Computed values

ordered Sc0.5In0.5N (space group R-3m, no. 166) by PBE+D2 -> calculated lowest direct bandgap 2.592 eV
YAs3O8 (space group Cm) by MACE-MPA-0 (machine-learned potential) -> heat of formation -1.69 eV/atom
FeSeS (space group Pmn21, no. 31) by PBE+rVV10L -> volume per atom 14.9 A^3/atom
platinum palladium silicide PtPdSi2 (space group Cc, no. 9) by MACE-MPA-0 (machine-learned potential) -> shear modulus (VRH average) 64.10 GPa, aggregate Young's modulus Y (VRH) 170.4 GPa
cesium tungsten oxide CsW2O6 (space group Fd-3m, no. 227), (001) biaxial strain, ε = +2% by PBE -> density 6.798 g/cm³, average nearest-neighbour interatomic distance 2.100 Å, shortest bond length from Cs to its first coordination sphere 3.250 Å, maximum first-shell bond length around cesium 3.381 Å, relative change in the (001) interplanar spacing -1.452 %
scandium indium gallium oxide ScInGa2O6 (space group R3, no. 146), (0001) biaxial strain, ε = +3% by PBE -> volume per atom 11.7 A^3/atom
titanium niobium nitride Ti3Nb2N5 (space group R-3m, no. 166), (10-10) biaxial strain, ε = -2.4% by PBE -> relative change in the (10-10) interplanar spacing 1.921 %
RbLiSO4 (space group P63) by PBE (remark: without LO-TO splitting) -> top zone-centre optical mode 1118 1/cm
CoAl (space group R-3m), spins alternating (0001) planes by PBE -> average DOS within approximately ±0.4 eV of the Fermi level 0.873 states/eV per atom, maximum local spin moment 0.789 μ_B, energy relative to the ferromagnetically initialized state -9.67 meV per Co atom
Sn4SSeTe2 (space group Pm) by LDA (remark: doubtful: it includes the strain energy of another functional's geometry) -> heat of formation -0.35 eV/atom
rock salt InAs (space group Fm-3m, no. 225), (111) biaxial strain, ε = +0.8% by SevenNet-l3i5 (machine-learned potential) (remark: without LO-TO splitting) -> top zone-centre optical mode 51 1/cm; vs lab value: unstrained InAs (F-43m): highest zone-centre phonon 217 cm⁻¹ (at room temperature, by Raman scattering)
ordered W0.5Mo0.5 (space group Cmmm, no. 65), lattice fixed to that of TaMo by LDA -> average DOS within approximately ±0.2 eV of the Fermi level 0.544 states/eV per atom, average Fermi velocity 7.526 10⁵ m/s